{"compound": "β-Si3N4", "space_group": "P6_3/m", "system": "under uniaxial strain of +2.4% in the [1-100] direction", "method": "DFT-PBE", "average volume per atom [Å3/atom]": 10.8, "lab value": "unstrained Si3N4 (P63/m): volume 10.39 Å³/atom (150 K, diffraction)"}
{"compound": "tetragonal PbTiO3", "space_group": "P4mm", "system": "+3.6% uniaxial strain along [001]", "method": "DFT-PBEsol", "remark": "doubtful: it relaxed to a cell whose proportions differ from the given one's by over 8%", "average volume per atom [Å3/atom]": 13.0, "lab value": "unstrained PbTiO3 (P4mm): volume 12.62 Å³/atom (298 K, diffraction)"}
{"compound": "rock-salt InN", "space_group": "Fm-3m", "method": "DFT-PBEsol", "average volume per atom [Å3/atom]": 12.6, "lab value": "InN (P63mc): volume 15.39 Å³/atom (diffraction)"}
{"compound": "GeSi2N4", "space_group": "Pm", "system": "+1.6% uniaxial strain along [001]", "method": "GFN1-xTB (tight binding)", "average volume per atom [Å3/atom]": 11.9}